Simulation summary

| Compound | Space group | Case | Theory | Remark | Result | experimental value |
|---|---|---|---|---|---|---|
| Sn₃GeC₄ | Pm, No. 6 | - | PET-OMat-S (machine-learned potential) | - | cell volume per atom 15.9 Å^3/atom | - |
| BaNa2S2 | P-3m1 | - | DFT-PBEsol | - | calculated maximum bandgap in the neighbourhood of the Fermi energy 2.915 eV; calculated energy gap between occupied and unoccupied states 2.915 eV | - |
| Bi₂TiMoO₈ | C2, No. 5 | neutral vacancy on the Bi sublattice (site 2 of 2), 24-atom simulation cell | DFT (LDA) | doubtful | total spin magnetic moment of the cell 0.144 Bohr magnetons; maximum site-projected spin moment 0.021 Bohr magnetons | - |
| In₇GaAs₈ | Pm, No. 6 | - | DFT (LDA) | - | unit-cell edge length a 7.329 Å; b-axis lattice constant 4.233 Å; cell parameter along the c axis 14.04 Å; β angle of the conventional unit cell 100.0 ° | - |
| W₂MoN₃ | P3m1, No. 156 | Zr dopant on a W site (site 1 of 4), Zr doping level: 6.25% | DFT-r2SCAN | - | DOS near EF (about ±0.4 eV) 0.612 states/eV per atom | - |
| wurtzite InP(101̄0) slab | - | film 3.6 angstroms in thickness | DFT-PBEsol | - | average nearest-neighbor distance 2.483 Å; film thickness t from the outermost nuclear positions 1.837 Å; minimum interatomic distance 2.483 Å | - |
| Hf₄SSe₆Te | Pm, No. 6 | Br dopant on a Se site (site 4 of 6), site fraction 1/12 | PBE+D3(BJ) | - | energy of substitution -0.17 eV | - |
| Bi₂InSbTe₆ | - | neutral antisite Sb on the Bi sublattice (site 1 of 2) in a sheet, relative to the pure elements, supercell of 20 atoms | PW91 | doubtful: it includes the strain energy of another functional's geometry | formation energy 0.19 eV | - |
| InGaBAs₃ | P3m1, No. 156 | neutral Ga interstitial, 24-atom simulation cell | DFT-PBEsol | - | DOS near EF (about ±0.4 eV) 0.185 states/eV per atom | - |
| Pb₂SSe | P4/mmm, No. 123 | - | WC | - | calculated lowest direct bandgap 0.199 eV | PbS0.5Se0.5 (alloy, Fm-3m): band gap = 0.33 eV (300 K) |
| TaNbAl₆ | C2/m, No. 12 | Hg dopant on an Al site (next to 8 Al, 1 Nb and 3 Ta), site fraction 1/18 | revPBE | - | DOS near EF (about ±0.4 eV) 0.218 states/eV per atom | - |
| AgLi₅AlSn | R3m, No. 160 | neutral antisite Ag on the Sn sublattice, relative to the pure elements, supercell of 32 atoms | PW91 | doubtful: it includes the strain energy of another functional's geometry | formation energy 0.65 eV | - |
| WMo₂S₆ | Cm, No. 8 | - | SevenNet-l3i5+D3(BJ) (machine-learned potential) | - | cell volume per atom 17.3 Å^3/atom | - |
| Nb3N5 | Cmcm | - | DFT-PBEsol | - | heat of formation -1.01 eV/atom | - |
| TiVTe₄ | P2/m, No. 10 | - | PBE+D3(BJ) | - | DOS near EF (about ±0.2 eV) 0.581 states/eV per atom; spin polarization near the Fermi level 36.68 %; maximum site-projected spin moment 1.251 Bohr magnetons | - |
| AlInB4N6 | Cm | - | PET-MAD-S 1.6 (machine-learned potential) | - | heat of formation -1.02 eV/atom | - |